According to PBEsol, a two-dimensional (2D) nanosheet of GeSe has an average nearest-neighbor distance of 2.503 angstrom, a thickness between the outermost atoms of 2.641 angstrom, an a of 3.945 angstrom, a length of lattice vector b of 4.065 angstrom and a ⟨d_NN⟩ (Ge site, 5-fold coordination) of 2.774 angstrom. According to PET-OMAD-S (machine-learned potential), Cu2ZnO4 [I41/a, tetragonal] (-0.5% biaxial strain in the (110) plane) has an E(ε) − E(0) of 0.307 meV per atom and an average of the two in-plane principal stresses (tension taken as positive) of -0.898 GPa. At the LDA level, ordered Sr0.5Ca0.5CuSe2 [P4/mmm, tetragonal] shows an electronic density of states near the Fermi level (within about 0.2 eV) of 0.324 states/eV per atom. At the GW (G₀W₀@PBE) level, BN [Fm-3m] shows a theoretical VBM–CBM gap of 1.57 eV. In experiments on BN (hexagonal, P63/mmc), the band gap is 5.9 eV. At the PBEsol level, ordered CuCl0.75Br0.25 [P3m1, trigonal] (-1.2% uniaxial strain along [1-100]) shows an E(ε) − E(0) of 0.332 meV per atom. At the WC level, HfNbO4 [Cmmm, orthorhombic] (remark: doubtful: it includes the strain energy of another functional's geometry) shows a relative energy E_rel (reference: P-4m2 structure) of -25.67 meV per atom. According to PBEsol, ordered Sn0.2Si0.8C [Cm, monoclinic] has an a of 10.52 angstrom, a length of lattice vector b of 3.167 angstrom, a lattice constant c of 7.782 angstrom, a density of 4.282 g/cm³, an average nearest-neighbor distance of 1.905 angstrom and a conventional-cell β of 119.5 °. At the revPBE+D3(BJ) level, BaCdF4 [R-3m, rhombohedral] shows an atomic volume of 17.2 Å³/atom. At the PBEsol level, LiInPI [R3m, rhombohedral] (at 2 GPa) shows a volumetric strain of -5.894 %. At the HSE06@PBE level, rock-salt LiCl [Fm-3m] (+1.6% uniaxial strain along [001]) shows a theoretical VBM–CBM gap of 7.79 eV. Experiment gives unstrained LiCl (Fm-3m) a band gap of 9.4 eV. According to PBE, Mn3IrN [P-4m2, tetragonal] has a magnetic moment of 0.00 Bohr magnetons per atom. At the PBE level, ordered NbW0.75Mo0.25 [Pm, monoclinic] (-1.5% biaxial strain in the (001) plane) shows an electronic density of states near the Fermi level (within about 0.2 eV) of 0.619 states/eV per atom, an E(ε) − E(0) of 7.203 meV per atom and an average of the two in-plane principal stresses (tension taken as positive) of -4.467 GPa. According to PBE+D4, InGaAs2 [R-3m] (-1.6% biaxial strain in the (0001) plane) has an electronic density of states near the Fermi level (within about 0.2 eV) of 0.541 states/eV per atom, a ⟨v_F⟩ of 7.731 10⁵ m/s, an E(ε) − E(0) of 2.528 meV per atom and an average of the two in-plane principal stresses (tension taken as positive) of -1.215 GPa. According to PBEsol, Li2MgPb [Fm-3m, cubic] has an a of 6.739 angstrom, a density of 5.327 g/cm³ and an average nearest-neighbor distance of 2.918 angstrom. When it is measured, a = 6.781 Å (diffraction). At the SevenNet-0 (machine-learned potential) level, ordered Ga0.5Al0.5N [P3m1, trigonal] shows an enthalpy of formation of -0.99 eV per atom. At the PBEsol level, ordered Hf0.5Zr0.25Ti0.25O2 [Cmmm, orthorhombic] (-1.2% biaxial strain in the (010) plane) shows a lowest ω_opt(Γ) (< 0 if imaginary) of 76.48 cm⁻¹, a direction-averaged optical dielectric constant of 5.505 and a polarization-averaged long-wavelength refractive index of 2.346.